Computed values

- hexagonal LaZn2 [P6/mmm]: PW91 density of states within about 0.2 eV of the Fermi energy 0.827 states/eV per atom, average electron speed at the Fermi level 4.006 10⁵ m/s
- Pt4GeSi3 [Cmc21], +1% biaxial strain in the (001) plane: r2SCAN unit cell dimension a 7.351 angstrom, b 12.14 angstrom, c 5.600 angstrom, density 12.46 g/cm^3, ⟨d_NN⟩ 2.428 angstrom, shortest center-to-vertex distance in the Pt coordination polyhedron 2.409 angstrom
- LaYO3 [P3m1], +2% biaxial strain in the (0001) plane: PBE0@PBE computed lowest direct bandgap 6.905 eV
- Pb6SSe3Te2 [Pm]: GFN1-xTB (tight binding) mean atomic volume 27.0 Å³/atom
- Cd3ZnSe4 [Pm], +2.4% uniaxial strain along [100]: r2SCAN electron effective mass 0.10 m0
- tetragonal FeCo2Pd [P4mm], +2.4% (110) biaxial strain: PBE magnetic moment per atom 1.62 μ_B/atom
- orthorhombic chromium orthoniobate [Cmmm]: MACE-MPA-0 (machine-learned potential) lowest zone-center optical phonon frequency (negative if imaginary) -82.92 cm⁻¹
- rhombohedral W3Ta3Co7 [R3m]: EAM (force field) elastic stiffness c44 55.20 GPa, Poisson's ratio (Hill) 0.335, aggregate compressional wave velocity V_P 4.618 km s⁻¹, transverse elastic wave velocity in the polycrystal 2.302 km s⁻¹, θ_D from elastic constants 320.6 K
- trigonal ordered GaTe0.5Se0.5 [P-3m1], -3.6% axial strain in the [0001] direction: r2SCAN+D4 computed lowest direct bandgap 0.671 eV; vs observed: GaTe0.5Se0.5 (alloy, monoclinic, C2/m): band gap 1.8 eV (nanostructure, photoluminescence)
- rhombohedral ordered Ga0.2Al0.8P0.8As0.2 [R3m], under an applied pressure of 2 GPa: r2SCAN electron effective mass 0.33 m0
- half-Heusler LuNiSb [F-43m]: MACE-MPA-0 (machine-learned potential) mean atomic volume 20.4 Å³/atom; vs observed: volume 20.04 Å³/atom (diffraction)
- monoclinic Cu2CrO4 [C2/c]: vdW-DF-cx (remark: doubtful) mean atomic volume 10.2 Å³/atom